Relaxed structures from a DFT study of P on Mo's site in MoTe2 (P63/mmc)

They can include metastable forms and reference structures, such as a clean host or a free molecule. Learned potentials proposed many of the starting structures, and made any amorphous part.

A periodic cell (Mo17PTe36, charge -1), relaxed in DD-RSH-CAM:
54
Lattice="10.6266 0 0 5.3133 9.2029 0 0 0 14.1809" pbc="T T T"
Te 1.868 0.88 1.65
Te 5.328 1.008 1.732
Te 3.515 4.077 1.735
Te 10.543 4.257 1.65
Te 8.879 7.182 1.712
Te 7.06 4.037 1.787
Te 5.252 7.158 1.787
Te 12.389 7.186 1.75
Te 9.077 1.151 2.316
P 11.491 2.551 3.374
Mo 3.559 2.007 3.509
Mo 5.285 5.091 3.53
Mo 12.36 5.134 3.507
Mo 8.806 5.18 3.499
Mo 7.109 8.102 3.499
Mo 10.604 8.182 3.548
Mo 6.943 2.022 3.612
Mo 14.092 8.069 3.621
Te 1.713 0.917 5.228
Te 10.496 4.094 5.234
Te 3.497 4.068 5.293
Te 7.062 4.097 5.306
Te 5.312 7.125 5.311
Te 8.849 7.161 5.319
Te 5.231 0.995 5.394
Te 12.322 7.1 5.379
Te 8.615 0.88 5.545
Te 3.519 2.035 8.863
Te 7.064 2.041 8.856
Te 10.613 2.037 8.864
Te 5.299 5.103 8.869
Te 8.841 5.104 8.871
Te 12.376 5.097 8.864
Te 7.068 8.17 8.871
Te 10.604 8.171 8.869
Te 14.156 8.165 8.853
Mo 1.76 1.016 10.646
Mo 5.301 1.025 10.64
Mo 8.838 1.014 10.625
Mo 3.528 4.083 10.64
Mo 7.073 4.08 10.648
Mo 10.614 4.085 10.648
Mo 5.298 7.153 10.648
Mo 12.391 7.153 10.636
Mo 8.842 7.152 10.651
Te 3.526 2.037 12.418
Te 7.076 2.027 12.421
Te 10.599 2.029 12.415
Te 5.296 5.101 12.421
Te 8.837 5.099 12.422
Te 12.385 5.105 12.416
Te 7.064 8.171 12.423
Te 10.618 8.174 12.414
Te 14.149 8.181 12.418

A periodic cell (Mo17PTe36, charge -2, net moment 1 μB), relaxed in DD-RSH-CAM with forces of up to 0.13 eV/Å left:
54
Lattice="10.6266 0 0 5.3133 9.2029 0 0 0 14.1809" pbc="T T T"
Te 10.548 4.242 1.642
Te 1.851 0.892 1.652
Te 5.312 1.003 1.727
Te 8.878 7.186 1.709
Te 12.377 7.17 1.743
Te 7.071 4.043 1.802
Te 3.517 4.075 1.766
Te 5.263 7.161 1.8
Te 8.986 1.097 2.134
P 11.46 2.54 3.426
Mo 3.549 1.986 3.517
Mo 5.291 5.094 3.542
Mo 12.341 5.132 3.516
Mo 8.819 5.204 3.521
Mo 7.129 8.101 3.525
Mo 10.621 8.19 3.549
Mo 6.948 1.988 3.597
Mo 14.064 8.089 3.602
Te 1.74 0.931 5.302
Te 3.496 4.064 5.285
Te 7.075 4.082 5.299
Te 10.525 4.123 5.313
Te 5.299 7.141 5.307
Te 5.238 0.992 5.389
Te 12.328 7.106 5.375
Te 8.865 7.17 5.351
Te 8.653 0.903 5.508
Te 7.067 2.037 8.848
Te 14.155 8.17 8.843
Te 3.522 2.035 8.857
Te 10.611 2.036 8.866
Te 5.301 5.105 8.874
Te 8.839 5.103 8.86
Te 12.379 5.098 8.858
Te 7.066 8.17 8.862
Te 10.606 8.173 8.866
Mo 1.766 1.012 10.643
Mo 5.302 1.029 10.639
Mo 8.832 1.008 10.626
Mo 3.525 4.078 10.638
Mo 7.081 4.078 10.647
Mo 10.612 4.094 10.643
Mo 8.837 7.146 10.643
Mo 5.296 7.164 10.648
Mo 12.397 7.151 10.632
Te 3.526 2.036 12.422
Te 7.077 2.027 12.424
Te 10.602 2.031 12.409
Te 5.297 5.103 12.415
Te 8.838 5.102 12.424
Te 12.386 5.105 12.417
Te 7.068 8.17 12.423
Te 10.617 8.172 12.407
Te 14.147 8.181 12.423

A periodic cell (Mo17PTe36, charge -3), relaxed in DD-RSH-CAM with forces of up to 0.10 eV/Å left:
54
Lattice="10.6266 0 0 5.3133 9.2029 0 0 0 14.1809" pbc="T T T"
Te 1.933 1.012 1.696
Te 5.359 1.001 1.681
Te 8.749 1.013 1.713
Te 12.386 7.186 1.711
Te 3.471 4.074 1.844
Te 7.058 4.116 1.775
Te 10.604 4.104 1.783
Te 8.884 7.148 1.79
Te 5.313 7.174 1.781
P 10.682 0.985 3.535
Mo 3.7 1.933 3.549
Mo 6.976 2.055 3.54
Mo 5.289 5.134 3.544
Mo 8.824 5.119 3.545
Mo 12.308 5.238 3.544
Mo 7.131 8.208 3.543
Mo 10.679 8.223 3.544
Mo 14.097 8.162 3.548
Te 3.472 4.076 5.247
Te 7.058 4.113 5.309
Te 10.601 4.095 5.303
Te 8.882 7.149 5.297
Te 5.313 7.174 5.314
Te 1.924 1.012 5.383
Te 5.368 0.997 5.408
Te 8.759 1.022 5.368
Te 12.384 7.181 5.379
Te 5.304 5.122 8.846
Te 8.856 5.115 8.84
Te 14.169 8.191 8.848
Te 3.545 2.05 8.857
Te 7.082 2.05 8.864
Te 10.626 2.057 8.862
Te 12.387 5.113 8.851
Te 7.083 8.179 8.857
Te 10.623 8.188 8.863
Mo 1.779 1.031 10.635
Mo 5.309 1.036 10.646
Mo 8.862 1.027 10.637
Mo 3.545 4.097 10.638
Mo 7.08 4.111 10.632
Mo 10.617 4.109 10.643
Mo 8.854 7.15 10.639
Mo 5.309 7.162 10.634
Mo 12.408 7.164 10.633
Te 3.537 2.05 12.426
Te 7.09 2.054 12.418
Te 10.627 2.052 12.417
Te 5.309 5.121 12.425
Te 8.844 5.112 12.435
Te 12.391 5.118 12.422
Te 7.079 8.179 12.414
Te 10.625 8.176 12.413
Te 14.169 8.185 12.419

A periodic cell (Mo17PTe36, charge +1), relaxed in DD-RSH-CAM with forces of up to 0.13 eV/Å left:
54
Lattice="10.6266 0 0 5.3133 9.2029 0 0 0 14.1809" pbc="T T T"
Te 5.293 1.007 1.667
Te 5.318 7.129 1.749
Te 12.37 7.155 1.677
Te 1.809 0.901 1.759
Te 3.535 4.09 1.803
Te 7.069 4.102 1.752
Te 10.539 4.195 1.753
Te 8.903 7.189 1.775
Te 8.924 1.056 2.165
Mo 3.61 1.959 3.548
P 11.676 2.657 3.546
Mo 5.356 5.129 3.549
Mo 8.828 5.159 3.548
Mo 12.347 5.211 3.547
Mo 7.109 8.127 3.546
Mo 10.69 8.226 3.549
Mo 6.856 2.099 3.552
Mo 14.112 7.949 3.553
Te 8.914 1.052 4.953
Te 1.807 0.897 5.332
Te 3.534 4.091 5.293
Te 7.07 4.104 5.347
Te 10.538 4.186 5.338
Te 5.321 7.127 5.348
Te 8.902 7.188 5.32
Te 5.288 1.006 5.431
Te 12.367 7.153 5.423
Te 3.532 2.043 8.855
Te 7.083 2.037 8.854
Te 10.612 2.037 8.855
Te 5.306 5.107 8.858
Te 8.849 5.107 8.858
Te 12.389 5.104 8.855
Te 7.075 8.177 8.857
Te 10.623 8.18 8.863
Te 14.163 8.181 8.852
Mo 1.764 1.026 10.63
Mo 5.312 1.03 10.631
Mo 8.851 1.021 10.631
Mo 3.536 4.089 10.631
Mo 7.083 4.085 10.631
Mo 10.624 4.086 10.631
Mo 5.308 7.16 10.63
Mo 8.853 7.158 10.63
Mo 12.402 7.156 10.63
Te 3.53 2.042 12.406
Te 7.083 2.038 12.41
Te 10.612 2.037 12.406
Te 5.305 5.108 12.403
Te 8.848 5.106 12.404
Te 12.39 5.105 12.405
Te 7.076 8.177 12.403
Te 10.623 8.178 12.398
Te 14.162 8.181 12.407

A periodic cell (Mo17PTe36, charge -1, net moment 2 μB), relaxed in DD-RSH-CAM with forces of up to 0.11 eV/Å left:
54
Lattice="10.6266 0 0 5.3133 9.2029 0 0 0 14.1809" pbc="T T T"
Te 1.805 0.905 1.716
Te 5.257 0.997 1.711
Te 10.543 4.194 1.712
Te 12.342 7.131 1.724
Te 8.874 7.18 1.738
Te 3.508 4.075 1.792
Te 7.067 4.069 1.794
Te 5.288 7.142 1.789
Te 8.831 1.002 1.931
Mo 6.925 2.004 3.55
Mo 8.817 5.194 3.55
Mo 3.541 1.986 3.551
P 11.483 2.553 3.554
Mo 5.294 5.097 3.551
Mo 12.337 5.137 3.552
Mo 7.124 8.103 3.553
Mo 14.067 8.056 3.551
Mo 10.63 8.197 3.551
Te 8.83 1.003 5.168
Te 3.509 4.074 5.311
Te 7.068 4.068 5.308
Te 5.286 7.142 5.314
Te 1.812 0.906 5.389
Te 5.258 0.996 5.39
Te 10.54 4.193 5.392
Te 12.343 7.131 5.38
Te 8.877 7.176 5.365
Te 3.525 2.037 8.863
Te 7.071 2.031 8.859
Te 10.607 2.034 8.864
Te 5.297 5.103 8.864
Te 8.837 5.102 8.864
Te 12.381 5.1 8.861
Te 7.065 8.17 8.862
Te 10.61 8.174 8.868
Te 14.152 8.175 8.857
Mo 1.76 1.016 10.639
Mo 5.302 1.024 10.643
Mo 8.841 1.015 10.64
Mo 3.528 4.083 10.64
Mo 7.075 4.079 10.64
Mo 10.614 4.087 10.64
Mo 5.298 7.156 10.64
Mo 8.84 7.151 10.64
Mo 12.392 7.151 10.637
Te 3.522 2.037 12.418
Te 7.072 2.031 12.423
Te 10.607 2.034 12.415
Te 5.298 5.102 12.415
Te 8.836 5.101 12.417
Te 12.383 5.102 12.416
Te 7.066 8.17 12.416
Te 10.613 8.169 12.411
Te 14.151 8.174 12.421

A periodic cell (Mo17PTe36, net moment 3 μB), relaxed in DD-RSH-CAM:
54
Lattice="10.6266 0 0 5.3133 9.2029 0 0 0 14.1809" pbc="T T T"
Te 1.839 0.918 1.732
Te 5.294 1.007 1.717
Te 10.576 4.208 1.729
Te 8.902 7.19 1.687
Te 12.376 7.151 1.727
Te 3.56 4.098 1.781
Te 7.099 4.076 1.788
Te 5.316 7.16 1.782
Te 8.867 1.018 1.928
Mo 3.597 2.023 3.551
Mo 6.962 2.015 3.552
P 11.554 2.588 3.551
Mo 5.344 5.122 3.552
Mo 8.822 5.244 3.551
Mo 12.406 5.161 3.552
Mo 7.174 8.077 3.553
Mo 14.101 8.071 3.554
Mo 10.634 8.191 3.552
Te 8.865 1.016 5.181
Te 3.559 4.097 5.323
Te 7.101 4.076 5.316
Te 5.316 7.158 5.323
Te 1.84 0.919 5.37
Te 5.293 1.006 5.386
Te 10.574 4.204 5.373
Te 12.375 7.149 5.378
Te 8.903 7.187 5.416
Te 7.089 2.042 8.848
Te 12.399 5.111 8.85
Te 14.17 8.186 8.845
Te 3.541 2.048 8.851
Te 10.624 2.044 8.851
Te 5.314 5.113 8.853
Te 8.856 5.111 8.853
Te 7.082 8.182 8.854
Te 10.63 8.184 8.858
Mo 1.775 1.029 10.627
Mo 5.319 1.035 10.628
Mo 8.859 1.026 10.627
Mo 3.546 4.094 10.627
Mo 7.091 4.09 10.626
Mo 10.632 4.095 10.627
Mo 5.314 7.165 10.627
Mo 8.859 7.162 10.626
Mo 12.41 7.161 10.624
Te 3.54 2.047 12.404
Te 7.09 2.043 12.407
Te 10.625 2.045 12.403
Te 5.314 5.112 12.4
Te 8.855 5.111 12.4
Te 12.4 5.112 12.402
Te 7.083 8.182 12.4
Te 10.631 8.182 12.395
Te 14.169 8.185 12.406

A periodic cell (Mo17PTe36, charge +1, net moment 2 μB), relaxed in HSE06 with forces of up to 0.10 eV/Å left:
54
Lattice="10.6266 0 0 5.3133 9.2029 0 0 0 14.1809" pbc="T T T"
Te 1.881 0.906 1.73
Te 5.335 1.012 1.736
Te 10.58 4.255 1.718
Te 8.917 7.197 1.682
Te 3.587 4.109 1.762
Te 7.103 4.058 1.8
Te 5.299 7.175 1.79
Te 12.405 7.18 1.751
Te 9.015 1.107 2.221
P 11.584 2.608 3.444
Mo 3.614 2.038 3.541
Mo 8.824 5.25 3.534
Mo 12.429 5.156 3.538
Mo 7.175 8.074 3.531
Mo 6.941 2.026 3.614
Mo 5.356 5.133 3.552
Mo 14.11 8.048 3.62
Mo 10.622 8.187 3.563
Te 1.781 0.927 5.263
Te 8.749 0.949 5.344
Te 3.571 4.101 5.32
Te 7.099 4.103 5.33
Te 10.549 4.137 5.263
Te 5.341 7.146 5.342
Te 5.25 1 5.414
Te 12.348 7.106 5.402
Te 8.889 7.183 5.399
Te 3.534 2.05 8.866
Te 7.085 2.048 8.861
Te 10.626 2.049 8.866
Te 5.312 5.116 8.868
Te 8.859 5.114 8.87
Te 12.394 5.109 8.866
Te 7.081 8.189 8.872
Te 10.625 8.184 8.872
Te 14.169 8.186 8.86
Mo 1.771 1.034 10.641
Mo 5.316 1.036 10.633
Mo 8.857 1.03 10.631
Mo 3.545 4.097 10.636
Mo 7.088 4.094 10.636
Mo 10.631 4.094 10.641
Mo 5.313 7.168 10.637
Mo 8.857 7.166 10.64
Mo 12.406 7.164 10.633
Te 7.088 2.045 12.408
Te 10.617 2.045 12.411
Te 3.542 2.05 12.408
Te 5.313 5.116 12.406
Te 8.852 5.113 12.406
Te 12.4 5.117 12.407
Te 7.08 8.187 12.408
Te 10.632 8.187 12.399
Te 14.166 8.191 12.407

A periodic cell (Mo17PTe36, charge +1, net moment 2 μB), relaxed in DD-RSH-CAM:
54
Lattice="10.6266 0 0 5.3133 9.2029 0 0 0 14.1809" pbc="T T T"
Te 1.887 0.903 1.716
Te 5.339 1.012 1.731
Te 10.58 4.261 1.703
Te 8.92 7.199 1.677
Te 12.406 7.183 1.746
Te 3.584 4.108 1.758
Te 7.102 4.056 1.796
Te 5.297 7.176 1.786
Te 9.025 1.113 2.231
P 11.581 2.608 3.439
Mo 3.615 2.036 3.54
Mo 12.427 5.157 3.537
Mo 8.822 5.25 3.532
Mo 7.176 8.073 3.529
Mo 6.94 2.026 3.619
Mo 5.355 5.132 3.553
Mo 14.108 8.048 3.624
Mo 10.624 8.189 3.564
Te 1.782 0.926 5.271
Te 3.568 4.1 5.323
Te 7.099 4.104 5.337
Te 10.547 4.138 5.272
Te 5.342 7.146 5.347
Te 8.745 0.947 5.358
Te 5.248 1 5.423
Te 12.346 7.104 5.411
Te 8.89 7.182 5.402
Te 3.533 2.05 8.861
Te 7.086 2.048 8.856
Te 10.625 2.049 8.861
Te 5.311 5.116 8.863
Te 8.858 5.114 8.866
Te 12.394 5.109 8.862
Te 7.081 8.189 8.868
Te 10.624 8.184 8.868
Te 14.169 8.186 8.854
Mo 1.77 1.035 10.641
Mo 5.317 1.037 10.631
Mo 8.858 1.03 10.629
Mo 3.545 4.097 10.635
Mo 7.088 4.094 10.635
Mo 10.631 4.094 10.641
Mo 5.313 7.168 10.636
Mo 8.857 7.166 10.639
Mo 12.407 7.164 10.632
Te 7.088 2.044 12.412
Te 10.616 2.045 12.415
Te 3.542 2.05 12.411
Te 5.313 5.116 12.409
Te 8.851 5.112 12.409
Te 12.4 5.117 12.41
Te 7.079 8.187 12.412
Te 10.632 8.187 12.402
Te 14.166 8.191 12.411
